DFT results

## NiPd3 (P-3m1)
r²SCAN results
mean atomic volume: 14.1 Å3/atom

## (100)-oriented CaPbS2 surface (P4/mmm)
r²SCAN+rVV10 results
surface energy: 0.65 J/m²

## Cu3PS4 (I-42m)
r²SCAN results
mean atomic volume: 17.2 Å3/atom
lab value: Cu3PS4 (Pmn21): volume = 17.52 Å³/atom (diffraction)

## Ag12V12BrF71 (Pm)
r²SCAN results
mass density: 3.89 g/cm^3
energy relative to competing phases: 14 meV atom⁻¹
cohesive energy Ec: 4.13 eV per atom

## Ta35WN18 (P1)
r²SCAN results
mass density: 15.72 g/cm^3
energy relative to competing phases: 20 meV atom⁻¹
cohesive energy Ec: 7.91 eV per atom
density of states at the Fermi energy: 0.33 per eV per atom

## Ni7Al (Fm-3m)
r²SCAN results
E_form: -0.19 eV per atom

## Sr5O4(O2) (C2/m), (30-1) surface
r²SCAN results
ionization potential (IP): 4.00 eV

## KPa2ZrP4 (R-3m)
r²SCAN results
mean atomic volume: 23.7 Å3/atom

## NbPdTe5 (Cmcm), neutral Te-site vacancy (VTe), Te-rich limit
r²SCAN+rVV10 results
formation energy E_f: 1.63 eV

## tetragonal CuO (I4/mmm)
r²SCAN+U+rVV10 results
mean atomic volume: 9.9 Å3/atom
lab value: CuO (C2/c): volume = 10.13 Å³/atom (diffraction)

## Y6In2HfN9 (P-31m)
r²SCAN results
mean atomic volume: 13.8 Å3/atom

## (001)-oriented Pd3Cu19Ag2Au12 surface (C2/m)
r²SCAN results
workfunction: 4.72 eV

## Sc2Ni7 (R-3m)
r²SCAN results
remark: the magnetic order is undecided
site magnetic moment (max.): 0.48 μB
saturation magnetization: 0.18 T
magnitude of the spin polarization at the Fermi level: 36 %
magnetic energy difference ΔE = E_other − EFM (lowest-energy other order): 3 meV per magnetic atom

## Ta6Au3N2 (C2/m)
r²SCAN results
mass density: 16.67 g/cm^3
energy relative to competing phases: 70 meV atom⁻¹
cohesive energy Ec: 6.69 eV per atom
density of states at the Fermi energy: 0.62 per eV per atom

## (10-11)-oriented Sr3La5Al4Hf4O24 surface (R3)
r²SCAN results
remark: may be polar
surface energy: 1.19 J/m²

## BiZn6IO12 (R-3)
r²SCAN+rVV10 results
E_form: -1.25 eV per atom

## LaGe (Cmcm)
r²SCAN results
magnetization M: 0.00 μB per atom

## Cu2ZnAlSi3AsP8 (P-4)
r²SCAN results
magnetization M: 0.00 μB per atom

## BiScO4 (P4/m)
HSE results
calculated electronic band gap: 2.54 eV

## Li2Sc2Hf2N5 (P-3m1)
r²SCAN results
mass density: 7.47 g/cm^3
energy relative to competing phases: 14 meV atom⁻¹
cohesive energy Ec: 6.14 eV per atom
density of states at the Fermi energy: 0.15 per eV per atom

## Ag8Te (P4/nmm)
r²SCAN+rVV10 results
remark: with most of the surface rearranged
dominant facet family's share of the equilibrium crystal shape (ECS) area: 71 %
elongation of the Wulff polyhedron: 1

## Bi2Mg3O6 (C2/m)
r²SCAN results
magnetization M: 0.00 μB per atom

## BiAsO3 (P2_1/c)
optB86b-vdW results
E_form: -1.37 eV per atom

## Cr2(CN2)3 (R-3c)
r²SCAN results
K0: 107 GPa